Simulation summary

RbCdP (No. 187), cell parameters taken from CsCdP / r²SCAN+D3(BJ) / calculated smallest direct gap: 0.339 eV
HfO2 (Pca21) / vdW-DF / calculated smallest direct gap: 4.532 eV [expt.: HfO2 (phase not stated): smallest direct gap = 5.9 eV]
NaYW$_{2}$O$_{8}$ (No. 82), cell parameters taken from NaBiW$_{2}$O$_{8}$ / r²SCAN0 / calculated smallest direct gap: 6.673 eV
Mg$_{3}$Cd$_{3}$Se$_{5}$Te (No. 156), -1.6% strain applied along the [0001] axis / DD-RSH-CAM / calculated smallest direct gap: 1.967 eV
K$_{4}$HgSb$_{2}$ (No. 166) / AK13 / calculated smallest direct gap: 2.762 eV
ZrPtS$_{3}$Te (No. 156), (0001) biaxial strain, ε = +0.5% / rVV10 (remark: doubtful: the gap is so narrow that the bands may be crossed or inverted) / calculated smallest direct gap: 0.440 eV
Cs$_{2}$ZrCl$_{6}$ (No. 164), +1% strain applied along the [1-100] axis / DFT-HSE06 / calculated smallest direct gap: 5.068 eV / energy relative to the unstrained cell: 0.185 meV/atom / uniaxial stress, positive in tension: 0.177 GPa [expt.: Cs2ZrCl6 (Fm-3m): optical gap = 4.77 eV (nanostructure, UV-visible absorption onset)]
PN (No. 12) / HSE06+D3(BJ) / calculated smallest direct gap: 2.918 eV
SiBr3 (R-3), at 1 GPa / rVV10 / calculated smallest direct gap: 3.712 eV
SrSO$_{4}$ (No. 141), cell parameters taken from CaSO$_{4}$ / EV93 / calculated smallest direct gap: 7.311 eV
MgTe (F-43m), +1.6% biaxial strain in the (001) plane / DFT-HSE06 / calculated smallest direct gap: 3.139 eV [expt.: unstrained MgTe (F-43m): band gap = 3.5 eV (quoted in the Experimental column of Table 1)]
Cu2InGaTe4 (I-4), at 8 GPa / DFT-HSE06 / calculated smallest direct gap: 1.672 eV [expt.: Cu2InGaTe4 (alloy, I-42d): band gap = 1.27 eV (film, optical absorption)]
Na$_{2}$SnZrS$_{4}$ (No. 10), cell parameters taken from Na$_{2}$SnZrSe$_{4}$ / DFT-PBEsol (remark: doubtful: the gap is so narrow that the bands may be crossed or inverted) / calculated smallest direct gap: 0.266 eV
ZrSe$_{2}$ (No. 166) / DFT (LDA) / calculated smallest direct gap: 0.999 eV [expt.: ZrSe2 (P-3m1): smallest direct gap = 1.61 eV]
2-MnP$_{4}$, (010) biaxial strain, ε = +1% / DFT-r2SCAN / calculated smallest direct gap: 0.748 eV [expt.: unstrained MnP4 (monoclinic 8-layer (8L), C2/c): band gap = 0.28 eV (single crystal, thermal gap, twice the resistivity activation energy, resistivity vs temperature)]
K₂AgOBr (P4/mmm, No. 123), in the K₂NaOBr lattice / DFT-HSE06 / calculated smallest direct gap: 2.604 eV